Mg2ZnO3 [C2/c] | rigid-ion Morse (force field) | volume 9.4 Å3/atom
B2 TaRu | PBEsol | volume 15.5 Å3/atom [lab value: volume 16.19 Å³/atom (diffraction)]